Computed values

formula & symmetry & case & theory & cell volume per atom [Å^3/atom] & experiment \\
\hline
MnRuTe & F$\bar{4}$3m, cubic & - & DFT (r2SCAN) & 18.8 & - \\
cubic Na$_2$MoO$_4$ & - & - & r2SCANh & 13.2 & volume 13.50 Å³/atom (298 K, diffraction) \\
Cd2TaN3 & Cmc21 & - & DFT (r2SCAN) & 15.4 & - \\
La$_2$NiSi & Pmmn, orthorhombic & - & DFT (r2SCAN) & 24.1 & - \\
Sc$_2$Hf$_5$Ti$_2$N$_{10}$ & Cmcm, orthorhombic & - & DFT (r2SCAN) & 11.2 & - \\
Na$_3$Lu$_4$YAg$_2$O$_{10}$ & P$\bar{3}$m1, trigonal & - & DFT (r2SCAN) & 14.3 & - \\
CsBaCaH$_3$S & P4/nmm, tetragonal & - & HSEsol & 22.8 & - \\
Li$_6$TlLa$_3$Te$_8$ & P$\bar{3}$m1, trigonal & - & r2SCAN+rVV10 & 30.6 & - \\
Ga2Ge2O7 & C2/m & - & DFT (PBEsol) & 11.4 & - \\
K$_4$Te$_2$S & P4$_2$/mcm, tetragonal & - & DFT (r2SCAN) & 35.6 & - \\
ScIn2O2 & P-3m1 & - & DFT (r2SCAN) & 17.4 & - \\
Ga4O5 & P-1 & no spin & DFT (r2SCAN) & 11.3 & - \\
B$_2$O$_3$ & Ia$\bar{3}$, cubic & - & DFT (r2SCAN) & 10.4 & B2O3 (P3121): volume 9.05 Å³/atom (diffraction) \\
Ba$_3$B$_{12}$Se$_2$ & I4/mmm, tetragonal & - & DFT (r2SCAN) & 14.6 & - \\
Li$_2$Mg$_2$Hf$_3$N$_6$ & C2/m, monoclinic & - & DFT (r2SCAN) & 11.4 & - \\
BaTe & P63/mmc & - & r2SCAN+rVV10 & 43.1 & BaTe (Fm-3m): volume 42.62 Å³/atom (diffraction) \\
ZnSnN2 & P3m1 & - & hybrid DFT (HSE06) & 12.1 & - \\
Hf$_{26}$N$_{35}$ & C2/m, monoclinic & - & DFT (r2SCAN) & 13.2 & - \\
(NH$_4$)$_8$IrO$_4$(IO$_4$)$_7$ & P$\bar{4}$, tetragonal & - & HSE06+D3 & 11.1 & - \\
Ti$_2$AlGe$_3$ & Amm2, orthorhombic & - & DFT (r2SCAN) & 15.8 & - \\
Zr$_7$TiNi$_8$BAs$_7$ & Pm, monoclinic & - & DFT (PBEsol) & 14.4 & - \\
Pd$_{13}$Si$_2$ & P$\bar{1}$, triclinic & - & DFT (r2SCAN) & 14.7 & - \\
Hf$_2$CN & R$\bar{3}$m, rhombohedral & - & hybrid DFT (HSE06) & 12.0 & - \\
Ag16Cd8Ge7RuS32 & P1 & - & r2SCANh & 23.0 & - \\
MnCoB8 & P2/m & - & DFT (r2SCAN) & 7.2 & - \\
Sc$_2$MgZrAs$_4$ & I4/mmm, tetragonal & - & DFT (r2SCAN) & 20.7 & - \\
TiPd4Zn3 & P21/m & - & DFT (r2SCAN) & 14.3 & - \\
Mg8Cd15Zn8PdO32 & C2/m & - & r2SCANh & 11.2 & - \\
LiLaSiO$_4$ & Pnma, orthorhombic & - & DFT (r2SCAN) & 12.2 & - \\
Rh & P$\bar{6}$2m, hexagonal & - & DFT (r2SCAN) & 14.1 & Rh (Fm-3m): volume 13.75 Å³/atom (diffraction) \\
ScZr$_4$N$_5$ & I4/m, tetragonal & - & DFT (r2SCAN) & 11.9 & - \\
Nb$_3$Cu$_2$Ag$_2$ & Fmmm, orthorhombic & - & DFT (r2SCAN) & 16.1 & - \\